DFT results

[mBEEF] Nb2GaC (R-3m): average DOS within approximately ±0.2 eV of the Fermi level = 0.440 states/eV per atom, Fermi velocity averaged over the Fermi surface = 4.932 10⁵ m/s
[BLYP] (110) tetragonal RuIr2Co surface (#123), 7.5 Å slab: average DOS within approximately ±0.2 eV of the Fermi level = 1.292 states/eV per atom, spin polarization near E_F = -15.07 %, maximum site-projected spin moment = 1.392 μB
[vdW-DF3-opt1] Au5In (P2/m), (110) surface, 11.4 Å film (remark: doubtful: the cells may differ in a second way, such as a distortion that only some of them made, so their differences needn't come from the stated change): average DOS within approximately ±0.2 eV of the Fermi level = 0.273 states/eV per atom
[r2SCAN+SOC] (11-20) rhombohedral Ti2TaNbC3 surface (#160), 6.2 Å slab: average DOS within approximately ±0.2 eV of the Fermi level = 0.574 states/eV per atom
[r2SCAN+rVV10] In3AlN2As2 (Cm): average DOS within approximately ±0.2 eV of the Fermi level = 0.120 states/eV per atom
[r2SCAN+SOC] (10-10) rhombohedral ordered Ta1.5Nb1.5Pt surface (#155), 10.5 Å slab: average DOS within approximately ±0.2 eV of the Fermi level = 0.952 states/eV per atom
[vdW-DF3-opt2] (010) orthorhombic TiCoAl4 surface (#38), 9.8 Å slab: average DOS within approximately ±0.2 eV of the Fermi level = 0.680 states/eV per atom
[GGA-PBEsol] (110) tetragonal WIr2In surface (#123), 4.0 Å slab: average DOS within approximately ±0.2 eV of the Fermi level = 0.889 states/eV per atom
[GGA-PBEsol] (11-20) trigonal HfTi2MoN4 surface (#164), 5.9 Å slab (remark: doubtful: the cells may differ in a second way, such as a distortion that only some of them made, so their differences needn't come from the stated change): average DOS within approximately ±0.2 eV of the Fermi level = 0.469 states/eV per atom
[optB88-vdW] (0001) rhombohedral TaNi3 surface (#166), 19.2 Å slab: average DOS within approximately ±0.2 eV of the Fermi level = 0.422 states/eV per atom
[GGA-PBEsol] (110) monoclinic Ge5Te6 surface (#12), 11.6 Å slab (remark: doubtful: the cells may differ in a second way, such as a distortion that only some of them made, so their differences needn't come from the stated change): average DOS within approximately ±0.2 eV of the Fermi level = 0.199 states/eV per atom
[r²SCAN] Nb2C, (010) film, about 8 Å thick: average DOS within approximately ±0.2 eV of the Fermi level = 0.624 states/eV per atom
[HSE] CaMgAuIn, (110) surface slab, ~12 Å thick, indexed on the ordered crystal's axes, outermost In replaced by Zn (remark: doubtful): average DOS within approximately ±0.2 eV of the Fermi level = 0.484 states/eV per atom
[GGA-PBEsol] monoclinic K2OsBr6 (#12): average DOS within approximately ±0.2 eV of the Fermi level = 0.541 states/eV per atom, spin polarization near E_F = -97.54 %, maximum site-projected spin moment = 1.262 μB
[GGA-PBEsol] (100) monoclinic V8AlGe2 surface (#12), 10.8 Å slab: average DOS within approximately ±0.2 eV of the Fermi level = 0.883 states/eV per atom
[r2SCAN+SOC] tetragonal Sc5Au4In (#123): average DOS within approximately ±0.2 eV of the Fermi level = 0.658 states/eV per atom
[optB88-vdW] (10-11) rhombohedral Ir3Zn2 surface (#166), 7.1 Å slab: average DOS within approximately ±0.2 eV of the Fermi level = 0.931 states/eV per atom
[GGA-PBEsol] (10-10) NiAs-type CoS surface (#194), 14.3 Å slab: average DOS within approximately ±0.2 eV of the Fermi level = 0.806 states/eV per atom
[HSEsol+SOC] Rh2CoSe6, (100) surface slab, ~9 Å thick, indexed on the ordered crystal's axes, outermost Se replaced by S (remark: doubtful: the average over energy may be far from the value at the Fermi level itself, and can even change the other way): average DOS within approximately ±0.2 eV of the Fermi level = 0.544 states/eV per atom
[HSE] Fe3Ir, (100) surface slab, t_film ≈ 8 Å, surface ∥ parent {0001}_hex, Ru replacing the outermost Fe: average DOS within approximately ±0.2 eV of the Fermi level = 0.557 states/eV per atom, spin polarization near E_F = 11.19 %, maximum site-projected spin moment = 3.170 μB
[GGA-PBEsol] SrMg2Ag, (001) surface slab, approximately 13 Å thick, with Zn on the outermost Mg sites (remark: doubtful): average DOS within approximately ±0.2 eV of the Fermi level = 0.547 states/eV per atom
[r²SCAN] trigonal Ni2AgCuIn2 (#156): average DOS within approximately ±0.2 eV of the Fermi level = 0.464 states/eV per atom
[GGA-PBEsol] (101) tetragonal La5In3 surface (#140), 8.3 Å slab: average DOS within approximately ±0.2 eV of the Fermi level = 1.194 states/eV per atom
[GGA-PBEsol] rhombohedral NiCu2Sn4 (#166): average DOS within approximately ±0.2 eV of the Fermi level = 0.391 states/eV per atom, Hill-averaged shear modulus G_H = 35.41 GPa, polycrystalline Young's modulus (Hill) = 94.08 GPa, C11 = 135.3 GPa, C12 = 78.88 GPa, C13 = 63.75 GPa
[mTASK] D019 Ni3Al: average DOS within approximately ±0.2 eV of the Fermi level = 0.735 states/eV per atom, spin polarization near E_F = -58.65 %, maximum site-projected spin moment = 0.434 μB; vs measured: Ni3Al (cubic Cu3Au type (L1_2), Pm-3m): ordered moment 0.075 μB (for Ni, magnetisation)
[DFT-LDA] Ta5Mo2, (0001) surface slab, parent-cubic {111} orientation, with a thickness of about 13 Å: average DOS within approximately ±0.2 eV of the Fermi level = 1.131 states/eV per atom
[GGA-PBEsol] (110) tetragonal MnPd4Al5 surface (#123), 8.5 Å slab: average DOS within approximately ±0.2 eV of the Fermi level = 0.466 states/eV per atom, spin polarization near E_F = -15.91 %, maximum site-projected spin moment = 2.999 μB
[GGA-PBEsol] PdZrAs2, (100) surface slab, ~8 Å thick, indexed on the ordered crystal's axes, outermost Pd replaced by Pt: average DOS within approximately ±0.2 eV of the Fermi level = 0.674 states/eV per atom
[HSE] (100) tetragonal TiMo2Ga2 surface (#127), 10.0 Å slab: average DOS within approximately ±0.2 eV of the Fermi level = 0.518 states/eV per atom
[r2SCAN+SOC] (100) tetragonal BaRh2Zn2 surface (#139), 9.0 Å slab: average DOS within approximately ±0.2 eV of the Fermi level = 0.577 states/eV per atom
[r2SCAN+SOC] (110) tetragonal Ti2NbSb surface (#123), 9.7 Å slab: average DOS within approximately ±0.2 eV of the Fermi level = 0.881 states/eV per atom
[r²SCAN] (010) monoclinic Ti5MoC6 surface (#12), 4.6 Å slab: average DOS within approximately ±0.2 eV of the Fermi level = 0.546 states/eV per atom